First-principles data

At the r²SCAN level, GaInSTe₂ (space group #9) (-1.5% (001) biaxial strain, out-of-plane dimension fixed) (remark: without LO-TO splitting) shows a top zone-centre optical mode of 372 1/cm.
At the r²SCAN level, Nb₄N₅ (space group #87) (-0.8% (001) biaxial strain) (remark: without LO-TO splitting) shows a top zone-centre optical mode of 672 1/cm.
According to r2SCAN+D3(BJ), ThOHF (space group #166) (remark: without LO-TO splitting) has a top zone-centre optical mode of 1431 1/cm.
At the r²SCAN level, Ti2NbAl5 (space group Pmmm) (remark: without LO-TO splitting) shows a top zone-centre optical mode of 366 1/cm.
According to PET-OMAD-S (machine-learned potential), Au₃La₃SbP₂H₃ (space group #146) (remark: without LO-TO splitting) has a top zone-centre optical mode of 1243 1/cm.
Experimentally, Tl2SiF6 (Fm-3m) has a highest zone-centre phonon of 690 cm⁻¹ (powder, ATR infrared spectroscopy). At the r²SCAN level, cubic Tl₂SiF₆ (remark: without LO-TO splitting) shows a top zone-centre optical mode of 721 1/cm.
At the r2SCAN+D3(BJ) level, Hf₄N₄At₃Br (space group #42) (remark: without LO-TO splitting) shows a top zone-centre optical mode of 782 1/cm.
According to PET-MAD-S 1.6 (machine-learned potential), Ga₂In₅P₅As₂ (space group #160) (+0.75% (0001) biaxial strain) (remark: without LO-TO splitting) has a top zone-centre optical mode of 358 1/cm.
According to GGA-PBEsol, LiRh2In (space group Fm-3m) (remark: without LO-TO splitting) has a top zone-centre optical mode of 389 1/cm.
According to HSE, Al4N3As (space group Pmm2) (remark: without LO-TO splitting) has a top zone-centre optical mode of 691 1/cm.
At the r²SCAN level, In₄ZnMgO₈ (space group #160) (remark: without LO-TO splitting) shows a top zone-centre optical mode of 658 1/cm.
At the GGA-PBEsol level, In₂Ag₃ (space group #164) (remark: without LO-TO splitting) shows a top zone-centre optical mode of 165 1/cm.
At the PET-OMat-S (machine-learned potential) level, half-Heusler BiRhTi (remark: without LO-TO splitting) shows a top zone-centre optical mode of 200 1/cm.
At the GGA-PBEsol level, MgSe (space group #136) (remark: without LO-TO splitting) shows a top zone-centre optical mode of 310 1/cm.
At the MACE-MPA-0 (machine-learned potential) level, Ge11C (space group P3m1) (remark: without LO-TO splitting) shows a top zone-centre optical mode of 466 1/cm.
According to r²SCAN, ordered Mg₀.₂₅Zn₀.₇₅Se (space group #115) (remark: without LO-TO splitting) has a top zone-centre optical mode of 333 1/cm.